Compound & Space group & Case & Functional & Result & expt. \\
\hline
orthorhombic Hf$_{2}$VIrO$_{8}$ & Cmm2 & - & r2SCAN & crystal density 8.864 g/cm^3; nearest-neighbor distance averaged over all atoms 1.939 angstrom; a-axis lattice constant 6.642 angstrom; b lattice parameter 6.688 angstrom; c-axis lattice parameter 6.142 angstrom; mean distance between the vanadium site and the 6 closest atoms 1.906 angstrom & - \\
cubic Au$_{2}$As & Fm$\bar{3}$m & - & r2SCAN & crystal density 12.83 g/cm^3; nearest-neighbor distance averaged over all atoms 2.701 angstrom; a-axis lattice constant 6.238 angstrom; mean distance between the gold site and the 4 closest atoms 2.701 angstrom & - \\
monoclinic Bi$_{2}$S$_{3}$ & C2/m & - & r2SCAN+rVV10 & crystal density 6.524 g/cm^3; nearest-neighbor distance averaged over all atoms 2.775 angstrom; a-axis lattice constant 6.957 angstrom; b lattice parameter 4.016 angstrom; c-axis lattice parameter 9.650 angstrom; conventional unit-cell parameter β 103.9 ° & Bi2S3 (bismuthinite, Pnma): density = 6.78 g/cm³ (natural mineral) \\
monoclinic BaMgC$_{2}$N$_{4}$ & P2/m & - & HSE06 & crystal density 3.349 g/cm^3; nearest-neighbor distance averaged over all atoms 1.531 angstrom; average bond length from Mg to its 6 closest atoms 2.311 angstrom; average bond length from Ba to its 6 closest atoms 2.740 angstrom & - \\
monoclinic ordered LaAlSe$_{1.5}$S$_{0.5}$ & Cm & - & HSE06 & crystal density 5.166 g/cm^3; nearest-neighbor distance averaged over all atoms 2.605 angstrom; a-axis lattice constant 8.484 angstrom; b lattice parameter 8.259 angstrom; c-axis lattice parameter 5.975 angstrom; conventional unit-cell parameter β 112.7 ° & - \\
orthorhombic Nb$_{2}$Cu$_{3}$ & Immm & - & r2SCAN & crystal density 8.814 g/cm^3; nearest-neighbor distance averaged over all atoms 2.653 angstrom; a-axis lattice constant 2.701 angstrom; b lattice parameter 3.821 angstrom; c-axis lattice parameter 13.74 angstrom; mean distance between the copper site and the 12 closest atoms 2.712 angstrom & - \\
rhombohedral ordered Mg$_{0.2}$Zn$_{0.8}$S$_{0.2}$Se$_{0.8}$ & R3m & - & r2SCAN & crystal density 4.627 g/cm^3; nearest-neighbor distance averaged over all atoms 2.428 angstrom; a-axis lattice constant 4.001 angstrom; c-axis lattice parameter 49.23 angstrom; mean distance between the magnesium site and the 4 closest atoms 2.525 angstrom & - \\
tetragonal WNb$_{2}$Al & P4/mmm & - & r2SCAN & crystal density 9.747 g/cm^3; nearest-neighbor distance averaged over all atoms 2.799 angstrom; a-axis lattice constant 3.335 angstrom; c-axis lattice parameter 6.074 angstrom; mean distance between the tungsten site and the 14 closest atoms 2.983 angstrom & - \\
NaCd2AlSe3S & Cm & - & r2SCAN & crystal density 4.236 g/cm^3; nearest-neighbor distance averaged over all atoms 2.441 angstrom; a-axis lattice constant 8.905 angstrom; b lattice parameter 8.827 angstrom; c-axis lattice parameter 6.956 angstrom; conventional unit-cell parameter β 128.8 ° & - \\
trigonal Hf$_{2}$MoC$_{3}$ & P$\bar{3}$m1 & - & r2SCAN & crystal density 11.60 g/cm^3; nearest-neighbor distance averaged over all atoms 2.256 angstrom; a-axis lattice constant 3.211 angstrom; c-axis lattice parameter 7.840 angstrom; mean distance between the molybdenum site and the 6 closest atoms 2.223 angstrom & - \\
monoclinic BaSiS$_{3}$ & C2/m & - & HSE06 & crystal density 3.394 g/cm^3; nearest-neighbor distance averaged over all atoms 2.324 angstrom; a-axis lattice constant 11.10 angstrom; b lattice parameter 8.973 angstrom; c-axis lattice parameter 5.147 angstrom; conventional unit-cell parameter β 93.30 ° & - \\
L12 Pd$_{3}$Sn & Pm$\bar{3}$m & +3.6% biaxial strain in the (001) plane & r2SCAN & crystal density 11.04 g/cm^3; nearest-neighbor distance averaged over all atoms 2.824 angstrom; minimum first-shell distance around Pd 2.824 angstrom; distance from Pd to its farthest first-shell neighbor 2.931 angstrom; lattice strain Δd/d$_{0}$ of the (001) planes -4.141 % & - \\
tetragonal Tl$_{2}$BiOF$_{5}$ & I4mm & - & HSE06 & crystal density 6.313 g/cm^3; nearest-neighbor distance averaged over all atoms 2.226 angstrom; a-axis lattice constant 6.207 angstrom; mean distance between the thallium site and the 12 closest atoms 3.277 angstrom & - \\
cubic LiCo$_{2}$Ge & Fm$\bar{3}$m & - & r2SCAN & crystal density 7.713 g/cm^3; nearest-neighbor distance averaged over all atoms 2.399 angstrom; a-axis lattice constant 5.540 angstrom; mean distance between the cobalt site and the 8 closest atoms 2.399 angstrom & a = 5.673 Å (diffraction) \\
PbHgS2 & P-3m1 & - & r2SCAN & crystal density 8.121 g/cm^3; nearest-neighbor distance averaged over all atoms 2.848 angstrom; a-axis lattice constant 4.024 angstrom; c-axis lattice parameter 6.879 angstrom; mean distance between the lead site and the 6 closest atoms 2.983 angstrom & - \\
monoclinic GaAl$_{3}$InBAs$_{6}$ & Cm & - & r2SCAN & crystal density 4.541 g/cm^3; nearest-neighbor distance averaged over all atoms 2.346 angstrom; a-axis lattice constant 20.68 angstrom; b lattice parameter 3.942 angstrom; c-axis lattice parameter 6.513 angstrom; conventional unit-cell parameter β 90.19 ° & - \\
tetragonal Zr$_{4}$PdZn & P4/mmm & - & r2SCAN & crystal density 7.378 g/cm^3; nearest-neighbor distance averaged over all atoms 2.906 angstrom; a-axis lattice constant 3.317 angstrom; c-axis lattice parameter 10.98 angstrom; mean distance between the zinc site and the 8 closest atoms 2.906 angstrom & - \\
tetragonal RbLiZnS$_{2}$ & I$\bar{4}$m2 & - & r2SCAN & crystal density 3.416 g/cm^3; nearest-neighbor distance averaged over all atoms 2.612 angstrom; a-axis lattice constant 3.985 angstrom; c-axis lattice parameter 13.59 angstrom; mean distance between the sulfur site and the 4 closest atoms 2.391 angstrom & - \\
AgAlS2 & R3m & - & r2SCAN & crystal density 4.476 g/cm^3; nearest-neighbor distance averaged over all atoms 2.409 angstrom; a-axis lattice constant 3.518 angstrom; c-axis lattice parameter 20.67 angstrom; d$_{min}$(Ag–any atom) 2.413 angstrom & AgAlS2 (chalcopyrite, I-42d): density = 3.94 g/cm³ \\
hexagonal Zr$_{4}$SbC$_{2}$As & P$\bar{6}$m2 & - & r2SCAN & crystal density 7.047 g/cm^3; nearest-neighbor distance averaged over all atoms 2.484 angstrom; a-axis lattice constant 3.462 angstrom; c-axis lattice parameter 13.29 angstrom; mean distance between the antimony site and the 12 closest atoms 3.246 angstrom & - \\
orthorhombic TaHfMo$_{2}$P$_{4}$ & Pmm2 & - & r2SCAN & crystal density 8.986 g/cm^3; nearest-neighbor distance averaged over all atoms 2.493 angstrom; a-axis lattice constant 3.312 angstrom; b lattice parameter 6.555 angstrom; c-axis lattice parameter 5.746 angstrom; mean distance between the hafnium site and the 6 closest atoms 2.558 angstrom & - \\
tetragonal Mg$_{6}$In$_{2}$C & P4/mmm & - & r2SCAN & crystal density 3.603 g/cm^3; nearest-neighbor distance averaged over all atoms 2.573 angstrom; a-axis lattice constant 4.450 angstrom; c-axis lattice parameter 9.017 angstrom; mean distance between the carbon site and the 6 closest atoms 2.211 angstrom & - \\
rhombohedral K$_{2}$PbGeBr$_{6}$ & R3 & at 6 GPa & HSE06 & crystal density 4.902 g/cm^3; nearest-neighbor distance averaged over all atoms 2.787 angstrom; minimum first-shell distance around Pb 2.835 angstrom; distance from Pb to its farthest first-shell neighbor 2.965 angstrom; ΔV/V$_{0}$ -24.50 % & - \\
wurtzite GaSb & P6$_{3}$mc & - & r2SCAN & crystal density 5.516 g/cm^3; nearest-neighbor distance averaged over all atoms 2.652 angstrom; a-axis lattice constant 4.322 angstrom; c-axis lattice parameter 7.127 angstrom; d$_{min}$(Ga–any atom) 2.652 angstrom & GaSb (zincblende, F-43m): density = 5610 kg/m³, or 5.61 g/cm³ (298 K) \\